r2SCAN meta-GGA run on CdNiS2 (space group R3m) finished: net spin moment = 0.44 μ_B/atom
PET-MAD-S 1.6 (machine-learned potential) run on Zn3As2 (space group Pn-3m) finished: formation enthalpy = -0.06 eV per atom [measured: Zn3As2 (tetragonal): formation enthalpy = -134.7 kJ/mol (298 K)]
DFT (PBE) run on α-bismuth ferrite, +1% (0001) biaxial strain finished: average volume per atom = 12.9 Å^3/atom [measured: unstrained BiFeO3 (R3c): volume = 12.48 Å³/atom (diffraction)]
optB88-vdW run on wurtzite InN (space group P63mc) (remark: doubtful) finished: polycrystalline shear modulus in the Voigt-Reuss-Hill approximation = 51.42 GPa, modulus of elasticity (Hill average) = 135.6 GPa, stiffness matrix element C11 = 199.4 GPa, stiffness matrix element C12 = 97.42 GPa, stiffness matrix element C13 = 78.10 GPa, stiffness matrix element C33 = 211.7 GPa [measured: C12 = 104 GPa (298 K); InN (P63mc): C11 = 225 GPa (film, grazing-incidence inelastic x-ray scattering), C13 = 108 GPa (film, grazing-incidence inelastic x-ray scattering), C33 = 265 GPa (film, grazing-incidence inelastic x-ray scattering)]
rSCAN run on CsSrAl7Ge (space group P4mm) (remark: doubtful: it includes the strain energy of another functional's geometry) finished: formation enthalpy = -0.10 eV per atom
DFT (PBEsol) run on PbSrF4 (space group R-3m), at the lattice parameters of BaSrF4 finished: average nearest-neighbor distance ⟨dNN⟩ = 2.562 Å, average Pb-site bond length (8 nearest neighbors) = 2.592 Å
DFT (PBEsol) run on WMoO6 (space group P21) finished: average volume per atom = 13.8 Å^3/atom
DFT (PBE) run on Mg2Cd (space group Cmcm), +2.4% uniaxial strain parallel to [010] finished: average volume per atom = 22.1 Å^3/atom
DFT (PBE) run on NbFe6Ge6 (space group P6/mmm) finished: N(E) within ~0.4 eV of EF = 0.939 states/eV per atom, spin polarization ratio near the Fermi energy = -34.36 %, maximum local spin moment = 1.472 Bohr magnetons [measured: ordered moment = 2.05 μB (for Fe, 2 K, powder neutron diffraction)]
DFT (PBE) run on VTa2NbN4 (space group P3m1), at the lattice parameters of ZrTa2NbN4 finished: average nearest-neighbor distance ⟨dNN⟩ = 2.002 Å, average V-site bond length (4 nearest neighbors) = 1.982 Å
r2SCAN meta-GGA run on AgCu2Sn (space group Pm) finished: formation enthalpy = 0.08 eV per atom
PET-OMat-S (machine-learned potential) run on MoSiC2 (space group P63mc), (10-10)-plane biaxial strain: +2%, cell clamped out of plane finished: E_strain = 13.31 meV atom⁻¹, direction-averaged in-plane stress σip (positive for tension) = 8.890 GPa
DFT (PBE) run on Sc3BSn (space group Pm-3m), +1% uniaxial strain parallel to [111] finished: frequency of the lowest Γ-point optical mode (negative values denote imaginary frequencies) = 118.7 cm-1
DFT (PBE) run on Ba2Si3 (space group Imm2), at the lattice parameters of Ba2Ge3 finished: N(E) within ~0.2 eV of EF = 0.673 states/eV per atom
DFT (PBE) run on GaSc3N4 (space group Pmm2), at a pressure of 8 GPa finished: frequency of the lowest Γ-point optical mode (negative values denote imaginary frequencies) = 73.31 cm-1, mean clamped-ion dielectric constant = 7.476, mean long-wavelength refractive index = 2.734
TPSS run on CuSbS2 (space group R3m), at 8 GPa finished: N(E) within ~0.2 eV of EF = 0.564 states/eV per atom, Fermi velocity averaged over the Fermi surface = 5.053 10⁵ m/s
WC run on CoPd3 (space group P4/mmm), at 4 GPa finished: N(E) within ~0.2 eV of EF = 1.555 states/eV per atom, Fermi velocity averaged over the Fermi surface = 2.065 10⁵ m/s, spin polarization ratio near the Fermi energy = -56.66 %, maximum local spin moment = 2.063 Bohr magnetons [measured: CoPd3 (phase not stated) at ambient pressure: ordered moment = 2 μB (for Co, neutron diffraction)]
DFT (PBE) run on NiAs-type chromium antimonide (space group P63/mmc), ferromagnetic (0001) planes stacked antiferromagnetically (remark: doubtful: it includes the strain energy of another functional's geometry) finished: ΔE vs. ferromagnetic start = -107.7 meV per Cr atom
mBJ run on rock-salt tin(II) telluride (space group Fm-3m), at a pressure of 1.5 GPa (remark: doubtful: the gap is so narrow that the bands may be crossed or inverted) finished: theoretical band gap Eg = 0.14 eV [measured: SnTe (rock-salt, Fm-3m) at ambient pressure: band gap = 0.3 eV (0 K, direct)]
DFT (PBEsol) run on LiSbSe2 (space group P3m1) (remark: without LO-TO splitting) finished: ω_max(Γ) = 220 cm-1
revTPSS run on rutile-type silica finished: ΔE (vs. C2221 phase) = 76.34 meV atom⁻¹
DFT (PBE) run on MoReTe4 (space group P-6m2) finished: N(E) within ~0.2 eV of EF = 0.489 states/eV per atom, spin polarization ratio near the Fermi energy = 39.04 %, maximum local spin moment = 0.704 Bohr magnetons
r2SCAN meta-GGA run on MgZnSe2 (space group Pmc21) finished: average volume per atom = 24.5 Å^3/atom
DFT (PBE) run on Li2Zn (space group R3m) (remark: doubtful) finished: cell length c = 21.18 Å